First-principles data

Y2InGaO6 (P-6m2, No. 187), -1% [11-20] uniaxial strain by GGA-PBEsol => average volume per atom 13.1 Å3/atom
Al5N3As2 (I-4m2) by GGA-PBEsol => average volume per atom 14.4 Å3/atom
Nb3WO8 (Cmmm, No. 65), -0.75% biaxial strain parallel to (100) by CHGNet 0.3.0 (machine-learned potential) (remark: doubtful: it relaxed to a cell whose proportions differ from the given one's by over 8%) => average volume per atom 12.4 Å3/atom
AgInBi (Imm2, No. 44) by PET-OMat-S (machine-learned potential) => average volume per atom 25.7 Å3/atom
Cu2CrMnO4 (C2/c, No. 15) by PBE+U => average volume per atom 11.6 Å3/atom
PbZrO3 (lead zirconate) (Amm2, No. 38), +1% biaxial strain parallel to (001) by GGA-PBE => average volume per atom 15.2 Å3/atom; vs experiment: unstrained PbZrO3 (Amm2): volume 14.36 Å³/atom (diffraction)
Al6P2As3Sb (P3m1, No. 156) by r²SCAN => average volume per atom 18.4 Å3/atom
Mg2HgIn2Si (Pm, No. 6) by DFT-LDA => average volume per atom 21.0 Å3/atom
TaW2Mo2C5 (P3m1), P3m1 order with 20% unlike pairs by GGA-PBEsol => average volume per atom 10.4 Å3/atom
Fe2PtNi5 (P4/mmm, No. 123) by SevenNet-l3i5 (machine-learned potential) => average volume per atom 11.8 Å3/atom
Hg6SeS2Te3 (P31m, No. 157) by PET-OMAD-S+D3(BJ) (machine-learned potential) => average volume per atom 29.4 Å3/atom
Sr2HfZrO6 (P4/mmm, No. 123) by SevenNet-l3i5 (machine-learned potential) => average volume per atom 14.5 Å3/atom
ordered Cd0.8Zn0.2Te (Cm, No. 8), -0.5% biaxial strain parallel to (001) by MACE-MPA-0 (machine-learned potential) => average volume per atom 35.1 Å3/atom
CaSrNb2O6 (P4/mmm) by MACE-MPA-0 (machine-learned potential) => average volume per atom 13.4 Å3/atom
ordered Hf0.5Ti0.5N (P4/mmm, No. 123), +3% biaxial strain parallel to (001) by GGA-PBE => average volume per atom 11.4 Å3/atom
ordered Hf0.5Ti0.5Ge (P2_1/m, No. 11) by GGA-PBE => average volume per atom 17.5 Å3/atom